Simulation summary

1. C$_4$Cd$_3$Ti$_7$ [R-3m]: r2SCAN bulk modulus B 133 GPa
2. AuPt$_2$Sb$_4$YZr$_2$ [Cc]: r2SCAN net spin moment 0.00 μB/atom
3. ClCs$_6$S [C2/m]: phonons alone in r²SCAN, at 300 K (remark: relaxed again to a b axis 7% longer than its try's) electronic mean free path ℓ at T = 300 K from r²SCAN, with any spin–orbit coupling correction included 17.4 nm, r2SCAN electron-phonon resistivity at 300 K, SOC-corrected where applicable 34.37 μΩ·cm
4. nickel disulfide [Fd-3m]: r²SCAN+rVV10 cell volume per atom 16.9 A^3/atom [observed: NiS2 (Pa-3): volume = 15.33 Å³/atom (diffraction)]
5. Be$_7$HgTe$_{10}$Zn$_2$ [C2]: HSE06 calculated minimum direct energy gap 2.69 eV
6. Ag$_2$As$_4$HgSe$_{12}$Tl$_2$Zn$_3$ [C2], (10-1) face: r2SCAN γ$_{surf}$ 0.32 J m-2
7. NiRhY$_2$ [Fm-3m], (211) face, no spin: PBEsol vacuum work function 3.14 eV
8. Hf6Sn2O [Fm-3m], (111) surface: r2SCAN vacuum work function 4.18 eV